HSE06 predicts that the monoclinic wolframite ScNbO₄(110) surface (11.0 Å film) has a calculated smallest direct gap of 4.485 eV. Experimentally, ScNbO4 (P2/c) has an optical gap of 4.8 eV (from a fit with excitons, not a Tauc plot, at room temperature, by diffuse reflectance, on a powder).
PBEsol predicts that substitutional Pb on the In site (Pb_In) in HfPd₂In (space group P4/mmm) (under +1.6% of biaxial strain in the (001) plane (on the ordered crystal's own axes), 1 in 8) has a lattice constant a of 3.401 Å, a lattice parameter c of 6.241 Å, an average distance from the dopant site to its 14 nearest neighbors of 3.148 Å and a relative change in volume per atom of 0.550 %.
r2SCAN gives the AuAgCu₂(110) surface (space group Pmmm) (4.4 Å film) a mean nearest-neighbor separation of 2.630 Å, a separation of the film's two opposite outermost atomic planes of 2.497 Å and a shortest interatomic distance d_min of 2.565 Å.
r2SCAN gives the defect wurtzite HC₂N₃(110) surface (7.7 Å film) an E_vac − E_CBM of 3.44 eV.
HISS predicts that a (101̄0) surface slab of SrLa₂Cu₆ (about 13 Å thick ({11-20} on the underlying hexagonal axes)) has a work function φ of 3.17 eV.
PBEsol+DMFT gives substitutional In on the Mg site (In_Mg) (20-fold site) in MgNi₃ (space group C2/m) (1 in 9) a largest local d moment surviving at long times in the paramagnet of 0.210 Bohr magnetons and a largest instantaneous d-shell magnetic moment of 0.992 Bohr magnetons.
PBEsol predicts that SrPdMnGe₂ (space group I4̄m2) has a C13 of 59.39 GPa, a C33 of 125.8 GPa, a C44 of 48.26 GPa, a largest atomic spin magnetic moment of 3.147 Bohr magnetons, a Voigt-Reuss-Hill Poisson ratio ν_VRH of 0.275 and a longitudinal sound speed in the polycrystalline material of 4.428 km/s.
PBEsol gives FeCu₂Al₄ (space group R3̄m) a V/N of 13.6 Å³/atom.
AM05 predicts that W2MoSiC4 (space group P3m1) has a density of states N(E) averaged over approximately E_F ± 0.4 eV of 0.514 states/eV per atom.
r2SCAN gives the UFeSi(010) surface (space group Pnma) (3.8 Å film) a surface energy γ of 1.51 J/m2.
PBEsol gives Hf₄RuRh₃ (space group I4/mmm) a V/N of 16.8 Å³/atom.
PBEsol gives MoO₃ (space group Cc) a V/N of 13.9 Å³/atom. In the lab, MoO3 (Pnma) shows a volume of 12.68 Å³/atom (293 K, diffraction).
HSE06 predicts that Ni4CuAl3 (space group P4/mmm) has a density of states N(E) averaged over approximately E_F ± 0.2 eV of 0.327 states/eV per atom.
HSE06 predicts that substitutional W on the Mo site (W_Mo) (14-fold site) in Mo₃Cr (space group P4/mmm) (1 in 24) has a substitution energy E_sub of -0.07 eV.
optB88-vdW gives HfSi₂O₆ (space group C2/c) (remark: doubtful: it includes the strain energy of another functional's geometry) a ΔH_f of -3.27 eV per atom.
HSE06 predicts that a neutral Zr interstitial in Zr2TiRh3 (space group Immm) (36-atom cell, from the pure elements) (remark: doubtful: it includes the strain energy of another functional's geometry) has a defect formation enthalpy ΔH_f of 4.43 eV.
r2SCAN gives substitutional Cu on the Cd site (Cu_Cd) in Cd₂OSe (space group I4̄2d) (1 in 16) a total spin moment m_s of the cell of 1.001 Bohr magnetons and a largest atomic spin magnetic moment of 0.438 Bohr magnetons.
HSE06 predicts that the CsKNa₂Te₂(101̄0) surface (space group P3̄m1) (18.5 Å film) has an E_vac − E_CBM of 2.49 eV.
GW (G0W0 from r2SCAN) predicts that a neutral O-site vacancy (V_O) (next to 1 H) in Li₃HTeO₄ (space group P2₁/m) (36-atom cell) has a calculated widest DOS gap near the Fermi level E_F of 6.017 eV and a calculated HOMO-LUMO energy gap ΔE_HL of 6.017 eV.
LDA gives the MgNi₄P₂(112̄0) surface (space group R3̄m) (5.6 Å film) a density of states N(E) averaged over approximately E_F ± 0.2 eV of 0.606 states/eV per atom.
HSE06 gives neutral Ir on the vanadium site (Ir_V) (site 2 of 5) in V₁₄MoIr (space group P4/mmm) (32-atom cell) a density of states N(E) averaged over approximately E_F ± 0.4 eV of 0.912 states/eV per atom.
PET-OMat-S (machine-learned potential) gives NiBi₂O₆ (space group P4₂/mnm) a V/N of 13.3 Å³/atom.
r2SCAN gives a neutral Li interstitial (Liᵢ) in TiRuSi (space group Pnma) (24-atom cell) (remark: doubtful: the average over energy may be far from the value at the Fermi level itself, and can even change the other way) a density of states N(E) averaged over approximately E_F ± 0.4 eV of 0.431 states/eV per atom.
PBEsol+DMFT predicts that Mn₂Pt₅Zn (space group Pbam) has a calculated band gap of 0.00 eV.
v2-sregTM gives the Fr₃As(0001) surface (space group P6₃/mmc) (22.7 Å film) (remark: doubtful) a work function φ of 1.76 eV.
r2SCAN predicts that the Ca₂PtPd(110) surface (space group Fm3̄m) (4.9 Å film) has a surface energy γ of 0.80 J/m2.
vdW-DF-cx predicts that the YPt₂Al(101̄0) surface (space group P6₃/mmc) (11.2 Å film) has a work function φ of 3.44 eV.
r2SCAN gives substitutional Rh on the Pt site (Rh_Pt) in Sr₂PtH₄ (space group I4/mmm) (1 in 5) a calculated widest DOS gap near the Fermi level E_F of 0.497 eV and a calculated HOMO-LUMO energy gap ΔE_HL of 0.052 eV.
SevenNet-0 (machine-learned potential) predicts that Si substituting for Ge in Hf3GeCN (space group P-3m1) (1 in 6) has a substitution energy E_sub of -0.02 eV.
DD-RSH-CAM predicts that a neutral O interstitial in Ti3GeO8 (space group P-4m2) (48-atom cell) has a calculated widest DOS gap near the Fermi level E_F of 5.096 eV and a calculated HOMO-LUMO energy gap ΔE_HL of 5.096 eV.
PBEsol gives the (10-11) surface of Ir3Rh3Pt (space group R-3) (11.2 Å film) a density of states N(E) averaged over approximately E_F ± 0.2 eV of 1.299 states/eV per atom.
r2SCAN+SOC predicts that the BaAu₂GaSi(100) surface (space group P4/nmm) (4.5 Å film) (remark: doubtful) has a work function φ of 2.86 eV.